DFT results

Formula, Symmetry, System, Functional, Result, experiment
CsGa27Ge25Te26, R3, -, r2SCAN+rVV10, energy of formation -0.25 eV/atom, -
tetragonal Mo2B, I4/mcm, no spin, DFT (r2SCAN), density 9.24 g/cm³; cohesive energy 6.14 eV/atom; states at Fermi level 0.66 per eV per atom, "Mo2B (CuAl2 type, I4/mcm): density = 9.31 g/cm³ (X-ray density)"
mercury(II) metavanadate (HgV2O6), C2/m, -, DD-r2SCANH with spin-orbit coupling, excess of the least direct gap over the band gap by DD-r2SCANH 0.09 eV, -
SrBe2N2, I4/mcm, -, AFQMC on the volume (with the RPA's size correction and r2SCAN's curve), bulk modulus by AFQMC 97 GPa; volume by AFQMC 11.83 Å³ per atom, volume = 11.93 Å³/atom (diffraction)